First-principles data

formula & space group & system & functional & volume [Å³/atom] & lab value \\
\hline
triclinic C7H5N3O6 & P-1, no. 2 & - & HSE06+D3 & 10 & volume = 10.99 Å³/atom (293 K, diffraction) \\
triclinic C4H20B4Cl2N2O6 & P-1, no. 2 & at 3 GPa & r2SCAN+D3(BJ) & 8 & - \\
Sc3Co2Zn & P4/mmm & no spin & HSE06 hybrid DFT & 16 & - \\
rhombohedral YSc2In2N5 & R3m, no. 160 & +1.5% strain applied along the [0001] axis & PET-OMAD-S (machine-learned potential) & 12 & - \\